Calculated properties

## rock-salt strontium monoselenide (Fm-3m, #225)
PBEsol results
cell volume per atom: 29.9 Å³ per atom
experimental value: volume 30.23 Å³/atom (diffraction)

## t-tellurium
r2SCAN+rVV10 results
cell volume per atom: 34.3 Å³ per atom
experimental value: volume 33.99 Å³/atom (diffraction)

## hexagonal close-packed lutecium, uniaxial [0001] strain of -1.5%
PET-OMAD-S (machine-learned potential) results
cell volume per atom: 26.8 Å³ per atom
experimental value: unstrained Lu (P63/mmc): volume 29.69 Å³/atom (diffraction)

## orthorhombic ordered ZnTe0.5S0.25Se0.25 (Amm2, #38)
PBEsol results
cell volume per atom: 24.2 Å³ per atom